Computed values

PET-OMat-S (machine-learned potential) predicts that monoclinic Ge2 Mo1 Ru1 in P2₁ has a modulus of rigidity (Hill average) of 77.03 GPa, a Hill-averaged Young's modulus of 201.3 GPa, a Poisson's ratio (Hill) of 0.307, an isotropic aggregate V_P of 5.426 km/s, a transverse wave speed c_T in a polycrystalline solid of 2.865 km/s and a θ_D^el of 385.5 K.

r2SCAN gives a sheet of orthorhombic Mo1 Se1 Te1 in Pmn2₁ (2 layers thick) a density of states within about 0.2 eV of the Fermi energy of 0.248 states/eV per atom.

PBE predicts that AuSbTe2 in R3m has an average volume per atom of 27.9 A^3/atom.

r2SCAN predicts that a Sb_{Ni}⁰ center in tetragonal La2 Ni1 Sb4 Zn1 in P-4m2 (supercell size: 32 atoms, reference: pure elements) (remark: doubtful: it includes the strain energy of another functional's geometry) has a formation energy E_f of 2.47 eV.

PBEsol predicts that orthorhombic Hf2 Mo1 Pb2 Zr1(001) in Immm (thickness t = 15.1 Å) has a surface energy γ of 0.65 J m-2.

r2SCAN gives hexagonal ordered MgS₀.₂₅Se₀.₇₅ in P-6m2 a unit cell dimension a of 4.454 angstrom, a c-axis lattice parameter of 11.05 angstrom, a ρ of 3.202 g cm⁻³, an average nearest-neighbour interatomic distance of 2.572 angstrom and a separation of the closest pair of atoms of 2.572 angstrom.

MACE-MPA-0 (machine-learned potential) gives δ′-Ti₂N(110) in I4₁/amd (thickness t = 4.4 Å) a surface energy γ of 2.46 J m-2.

PBE gives orthorhombic Hf2 K1 La1 O6(100) in Imm2 (thickness t = 8.8 Å) (remark: doubtful: the cells may differ in a second way, such as a distortion that only some of them made, so their differences needn't come from the stated change) a surface energy γ of 1.10 J m-2.

PBE gives rock salt ZnO a bulk elastic modulus of 166 GPa. Experiment gives ZnO (Fm-3m) a bulk modulus of 202.5 GPa (powder, 300 K, high-pressure X-ray diffraction).

MEAM (force field) gives tetragonal Co1 Fe2 Ni1(100) in I-4m2 (thickness t = 7.0 Å) a surface energy γ of 2.30 J m-2.

SevenNet-0 (machine-learned potential) predicts that a W_{Mo} center in trigonal Mo1 N2 Ta1 in P-3m1 (substituted fraction x = 1/9) has a substitution energy of 0.31 eV.

r2SCAN+D3(BJ) gives a sheet of β-GaS in P63/mmc (1 layer) a computed direct gap E_g,dir of 3.195 eV. In experiments on bulk GaS (P63/mmc), the smallest direct gap is 2.83 eV (single crystal, 298 K, peak position, possibly excitonic, reflection peak).

LDA (VWN) predicts that CsCl-type IrGa(110) (thickness t = 4.3 Å) (remark: doubtful: it includes the strain energy of another functional's geometry) has a surface energy γ of 2.03 J m-2.

PBE gives B27 FeB a net spin moment of 0.58 μ_B/atom. Experimentally, it has a saturation moment per atom of 0.56 μB (extrapolated to 0 K).

rev-vdW-DF2 gives rhombohedral Pb1 S1 Se1 Sn1(11-20) in R3m (thickness t = 6.3 Å) an EA of 4.14 eV.

PBE+D3(BJ) gives a sheet of ReSTe in P63mc (2 layers) an average nearest-neighbour interatomic distance of 2.505 angstrom, a distance between the outermost atomic planes of 10.18 angstrom and a mean interlayer distance of 6.634 angstrom.

PBE predicts that orthorhombic Ge1 Zr1(100) in Pnma (thickness t = 10.6 Å) has a density of states within about 0.2 eV of the Fermi energy of 0.582 states/eV per atom.

r2SCAN predicts that Cd substituting for In in InGa2AsSb2 in I-4m2 (1 in 5) (remark: doubtful) has a total spin moment m_s of the cell of 0.248 Bohr magnetons and a maximum site-projected spin moment of 0.015 Bohr magnetons.

PBEsol predicts that cubic In1 N1 in F-43m has a unit cell dimension a of 4.980 angstrom, a ρ of 6.930 g cm⁻³, an average nearest-neighbour interatomic distance of 2.156 angstrom and a separation of the closest pair of atoms of 2.156 angstrom. In experiments on In1 N1 (F-43m), a = 4.98 Å (cubic, 300 K) and the density is 6.97 g/cm³ (cubic, X-ray).

PET-OMat-S (machine-learned potential) gives tetragonal Fe1 Mn1(101) in P4/mmm (thickness t = 7.9 Å) a surface energy γ of 2.51 J m-2.

PBE gives rhombohedral C3 Si5(11-20) in R3m (thickness t = 6.4 Å) an average nearest-neighbour interatomic distance of 1.837 angstrom, a vertical distance between the film's topmost and bottommost nuclei of 6.514 angstrom and a separation of the closest pair of atoms of 1.362 angstrom.

PBE gives orthorhombic N3 Nb1 Ti2 in Immm a density of states within about 0.4 eV of the Fermi energy of 0.443 states/eV per atom.

PBEsol gives cubic Fe1 Hf1 Se1(110) in F-43m (thickness t = 8.1 Å) (remark: doubtful) an electronic DOS g(E_F) of 0.412 states/eV per atom.

PBE predicts that monoclinic ordered Hf₀.₅Ti₀.₅O₂(001) in P2/c (thickness t = 5.0 Å) has a computed direct gap E_g,dir of 2.882 eV.